Rb₂GeBr₄ [I4/mmm] by r2SCAN → computed smallest direct gap 1.362 eV
Sb₂Se₂Te [R3̄m], -1% uniaxial deformation along [112̄0] by DD-RSH-CAM+SOC → computed smallest direct gap 0.519 eV
Ni3Pb [Pm-3m], on the lattice of Pd3Pb by HSE06 → largest spin moment on one atom 0.771 μB
MnGe₂SeTe₂ [Immm] by optB88-vdW (remark: not the ground state) → largest spin moment on one atom 4.358 μB
SnAl₂Fe₃ [P3̄m1] by r2SCAN → magnetic moment 0.99 μB/atom
InAuNiPd [Pmmm] by PBEsol → volume 15.3 Å³/atom
Al₆Co [R3̄m] by PBEsol+SOC → density of states within about 0.2 eV of the Fermi level 0.454 states/eV per atom, largest spin moment on one atom 0.518 μB, largest orbital moment on one atom, in size 0.017 μB
ordered LuSc₃Sb₀.₅As₃.₅ [Imm2], +1% uniaxial deformation along [010] by SG4 → energy relative to the unstrained cell 1.010 meV/atom, uniaxial stress, positive in tension 1.705 GPa
Mo₂Hf₃C₃N₂ [I4/mmm] by HSE06 → formation energy -0.85 eV/atom
AgAuTi₂ [I4/mmm] by SCAN (remark: doubtful: it includes the strain energy of another functional's geometry) → formation energy -0.28 eV/atom
Ca₂SOCl₂ [C2] by LDA → formation energy -2.39 eV/atom
Co₄Zr₃Ge₄ [Immm] by PET-OMat-S (machine-learned potential) → lowest optical phonon at the zone centre (negative if imaginary) 62.08 cm⁻¹
CuK₂C₂O₆ [Fdd2] by PBEsol (remark: doubtful) → hole mass (harmonic mean over directions) 6.414 m_e
zinc blende cadmium(II) selenide [F4̄3m], +1.6% isotropic strain within the (110) plane by bond-order (force field) → energy relative to the unstrained cell 3.834 meV/atom, mean in-plane stress, positive in tension 1.377 GPa
AlFeNbMg [F4̄3m], lattice parameters set to MgNbRuAl values by HSE06 → electron effective mass 0.37 m_e
W₇Nb [P4/mmm], P = 4 GPa by r2SCAN+SOC → volume 15.9 Å³/atom
NiAs-type magnesium selenide [P6₃/mmc] by B1WC → computed smallest direct gap 3.493 eV [experimental value: MgSe (zincblende, F-43m): band gap = 4.0 eV]
VTa₂TiS₈ [P2/m] by r2SCAN+rVV10 (remark: doubtful: it includes the strain energy of another functional's geometry) → formation energy -1.34 eV/atom
Cr₆O [P3̄1m] by r2SCAN → density of states within about 0.2 eV of the Fermi level 0.962 states/eV per atom
C10H4N2S2 [P-1] by HSE06+D3 → volume 12.9 Å³/atom [experimental value: volume = 12.78 Å³/atom (173 K, diffraction)]
C₈H₁₈N₂Te₄ [C2/m] by rVV10 → hole mass (harmonic mean over directions) 1.140 m_e
CaPtO3 [Cmcm] by r2SCAN → lattice constant a 3.151 Å, lattice constant b 9.911 Å, lattice constant c 7.373 Å, density 8.168 g/cm³, mean distance to the nearest neighbour 2.087 Å, shortest distance from O to its first shell of neighbours 2.019 Å [experimental value: a = 3.126, b = 9.92, c = 7.351 Å (diffraction, on the paper's own axes)]
Bi₃Hg₃Te₅Se [Cm] by PET-OMAD-S (machine-learned potential) → Poisson's ratio (Hill average) 0.389, longitudinal speed of sound in a polycrystal 2.552 km/s, transverse speed of sound in a polycrystal 1.087 km/s, elastic Debye temperature 118.3 K
HfZrSi2C4 [P3m1], +4.5% biaxial strain in the (0001) plane by ωB97X → computed smallest direct gap 6.503 eV, median energy of the optical transitions 10.47 eV